Computed values

EAM (force field) predicts that Co₃PdNi [Cmcm, orthorhombic] has an isotropic shear modulus μ (Hill approximation) of 54.45 GPa, an isotropic Young's modulus in the Voigt–Reuss–Hill (VRH) scheme of 147.6 GPa, a Poisson's ratio (Voigt–Reuss–Hill average) of 0.355, a longitudinal sound speed in the polycrystalline material of 5.056 km/s, a vt (polycrystal) of 2.397 km/s and a Debye temperature (elastic) of 350.9 K.

BEEF-vdW gives V₅Te₄ [I4/m, tetragonal] (remark: doubtful) a calculated band gap Eg of 0.0 eV.

r2SCAN gives a neutral Pt-on-Au antisite (Pt_Au) in PtAu [P4/nmm, tetragonal] (36 atoms/cell) an electronic DOS in a window of about ±0.4 eV centered on the Fermi energy of 0.851 states/eV per atom.

HSE06 predicts that Ni₆AuZn₅ (001) [P2/m, monoclinic] (6.2 Å thick layer) has an electronic DOS in a window of about ±0.2 eV centered on the Fermi energy of 0.323 states/eV per atom.

r2SCAN predicts that the neutral F vacancy (V_F) (site 3 of 3) in Mg₂AgF₅ [Cmcm, orthorhombic] (48 atoms/cell) has a M_tot per cell of 1 μ_B and a largest on-site spin moment of 0.099 μ_B.

PBEsol gives antiperovskite Sr₃NBi an isotropic shear modulus μ (Hill approximation) of 39.88 GPa, an isotropic Young's modulus in the Voigt–Reuss–Hill (VRH) scheme of 93.64 GPa, a C11 of 104.2 GPa, a C12 of 19.69 GPa, a C44 of 38.39 GPa and a Poisson's ratio (Voigt–Reuss–Hill average) of 0.174.

HSE06 gives WIr [Cmmm, orthorhombic] an average volume per atom of 15 Å³/atom. In the lab, WIr (Pmma) shows a volume of 14.78 Å³/atom (diffraction).

HSE06+D3 gives a free-standing 2D crystal of ScI₃ [R3̄, rhombohedral] (1 layer thick) an energy of cleavage of 0.1 J/m^2.

r2SCAN gives Ti substituting for Ta in Ta2Nb2CrC5 [R-3m] (1 in 8) a length of lattice vector a of 3.145 angstrom, a lattice parameter c of 37.67 angstrom, a ⟨d⟩ from the doped site to its 6 NNs of 2.197 angstrom and a volume change per atom of -0.430 %.

LDA gives K-site Ba (Ba_K) in KHgC₂N₂I [Cmcm, orthorhombic] (1 out of 6) a calculated max. energy gap near EF of 2.264 eV and a calculated energy gap between occupied and unoccupied states of 0.000 eV.

HSE06 gives FrLiMgTe2 [I-4m2] an average volume per atom of 35 Å³/atom.

DD-RSH-CAM predicts that CaV₂O₅ [Pmmn, orthorhombic] (remark: doubtful) has a calculated max. energy gap near EF of 5.142 eV.

r2SCAN+rVV10 predicts that the neutral Mn vacancy (V_Mn) in NbMnAs [P6̄2m, hexagonal] (27 atoms/cell) (remark: not the ground state) has an electronic DOS in a window of about ±0.4 eV centered on the Fermi energy of 0.639 states/eV per atom, a spin polarisation in the vicinity of the Fermi level of 4.21 %, a M_tot per cell of 27.13 μ_B and a largest on-site spin moment of 3.492 μ_B.

MS-PBEl predicts that Cu₃Sn [I4/mmm, tetragonal] (remark: doubtful: it includes the strain energy of another functional's geometry) has an E_f of 0.0 eV per atom. In the lab, Cu3Sn (phase not stated) shows a formation enthalpy of -8 kcal/mol (298 K).

optPBE-vdW predicts that neutral interstitial Mg (Mgᵢ) in RbMgIrCl₆ [P312, trigonal] (27-atom host supercell, chemical potentials taken from the elemental phases) (remark: doubtful: it includes the strain energy of another functional's geometry) has a ΔEf of -0.8 eV.

r2SCAN+D3(BJ) predicts that Pd₆Ag₅Sn [P2/m, monoclinic] has an electronic DOS in a window of about ±0.4 eV centered on the Fermi energy of 0.259 states/eV per atom.